Calculated properties

Compound; Symmetry; System; Theory; Result; expt.
NbCl2BrI; Immm, no. 71; -; HSE06+D3(BJ); "calculated maximum gap around the Fermi energy 1.935 eV; calculated E_LUMO − E_HOMO 1.935 eV"; -
kesterite Cu2ZnSnSe4; I-4; -; rev-vdW-DF2; "calculated maximum gap around the Fermi energy 0.255 eV; calculated E_LUMO − E_HOMO 0.044 eV"; band gap = 0.93 eV (tetragonal (kesterite or stannite), 300 K, spectroscopic ellipsometry)
Ba3SrNb2O9; P-3m1; -; DD-RSH-CAM; "calculated maximum gap around the Fermi energy 5.763 eV; calculated E_LUMO − E_HOMO 5.763 eV"; -
Ca2CoCuN2; Pmmm, no. 47; iridium substitutional on cobalt (Ir_Co), 1 in every 4 substituted; DFT-HSE06; "calculated maximum gap around the Fermi energy 1.005 eV; calculated E_LUMO − E_HOMO 1.005 eV; net magnetic moment of the simulation cell (spin only) 0.000 μB; maximum spin magnetic moment on a single atom 1.764 μB"; -
Ba2CaS3; P-3m1; -; DFT-HSE06; "calculated maximum gap around the Fermi energy 3.082 eV; calculated E_LUMO − E_HOMO 3.082 eV"; -
NaGa5S9; P1, no. 1; dopant pair: middle; MS0; "calculated maximum gap around the Fermi energy 2.179 eV; calculated E_LUMO − E_HOMO 2.179 eV"; -
B1 zinc(II) oxide; -; -; r²SCAN+rVV10; "calculated maximum gap around the Fermi energy 1.577 eV; calculated E_LUMO − E_HOMO 1.577 eV"; ZnO (phase not stated): band gap = 3.2 eV (near room temperature)
Mg2Ge3O8; P63mc, no. 186; -; r²SCAN+SOC; "calculated maximum gap around the Fermi energy 3.565 eV; calculated E_LUMO − E_HOMO 3.565 eV"; -